Ba3 In2 O6 (I4/mmm), -1.6% biaxial strain in the (001) plane / HSE06 / refractive index at 589 nm 2.020 / Im(ñ) at 589 nm 0.000 / refractive index at 193 nm 2.311 / Im(ñ) at 193 nm 0.361
Ca1 Fe2 Si2 (I4/mmm) / HSE06 / computed E_gap 0.00 eV
CuHg2GaS4 (I-42m) / PBEsol / cell volume per atom 21.9 Å³/atom
Br6 Hf1 Sn1 (C2/m) / HSE06+D3 (remark: doubtful: two programs disagree under rev-vdW-DF2) / cell volume per atom 34.3 Å³/atom
Zr4C (Pm-3m) / PBEsol / electronic DOS in a window of about ±0.2 eV centered on the Fermi energy 1.154 states/eV per atom / modulus of rigidity (Hill average) 60.44 GPa / VRH-averaged elastic modulus E 157.7 GPa / elastic modulus C11 216.1 GPa / elastic modulus C12 94.07 GPa / elastic modulus C44 60.06 GPa
Ag5 Pt3 (R-3m) / WC (remark: doubtful) / electronic DOS in a window of about ±0.2 eV centered on the Fermi energy 0.391 states/eV per atom
CSe2 (Cmce), at 1 GPa / r2SCAN+D3(BJ) / computed E_gap 1.83 eV
C26H34N4 (P-1), at 1 GPa / HSE06+D3 / cell volume per atom 7.6 Å³/atom; vs observed: C26H34N4 (P-1) at ambient pressure: volume 8.30 Å³/atom (173 K, diffraction)